Q: What does G0W0@r2SCAN give for V3Re2Ge [P63/mmc]?
A: The G0W0 electron lifetime at 2 eV is 7.5 fs, the inelastic mean free path (IMFP) of 2 eV electrons from G₀W₀ is 1.6 nm, the inelastic mean free path (IMFP) of 5 eV electrons from G₀W₀ is 0.5 nm, the G0W0 hole lifetime at 2 eV is 6.2 fs and the inelastic scattering length of holes at 2 eV in the G0W0 approximation is 1.4 nm.

Q: What does r2SCAN+rVV10 give for In5SnAs3Te [P1]?
A: The average volume per atom is 31.0 Å³ per atom.

Task: estimate the r2SCAN+rVV10, harmonic result for HgGaSbTe [R3m, no. 160].
Answer: r2SCAN wavenumber of the lowest Γ-point optical phonon (negative when imaginary) 24 cm-1, highest zone-centre mode frequency from r²SCAN, neglecting LO–TO splitting 212 cm-1, softest cell-doubling zone-boundary phonon in r2SCAN (imaginary frequencies given as negative) 11 cm-1, largest-magnitude imaginary frequency in the r2SCAN phonon spectrum (shown as negative, 0 if none) 0 cm-1, maximum phonon frequency (r2SCAN) 213 cm-1 and mode-averaged phonon frequency ω_avg from the r2SCAN meta-GGA 114 cm-1

Task: estimate the r²SCAN result for CsLaS2 [R-3m].
Answer: average volume per atom 32.9 Å³ per atom

Task: estimate the LDA result for Heusler Pd2HfIn (211) (remark: perhaps lowered by a distortion).
Answer: surface energy γ 1.82 J/m^2

Task: estimate the HSE06 result for zircon-type TmVO4 (remark: 4f levels left out).
Answer: calculated Eg^dir 4.47 eV and calculated band gap including spin-orbit coupling 4.47 eV
In experiments on TmVO4 (I41/amd), the band gap is 3.7 eV (optical measurement).

Q: What does r2SCAN+rVV10 give for La5IrIn2 (100) [Pbam, no. 55]?
A: The work function φ is 2.67 eV.

Task: estimate the a photodiode's simulation (drift-diffusion, with HSE06's gap and AMSET on r2SCAN's bands) result for Ba4Hf3O10 [I4/mmm, no. 139].
Answer: product of 3 dB bandwidth and QE 0.00 GHz and QE at 355 nm 0.00 %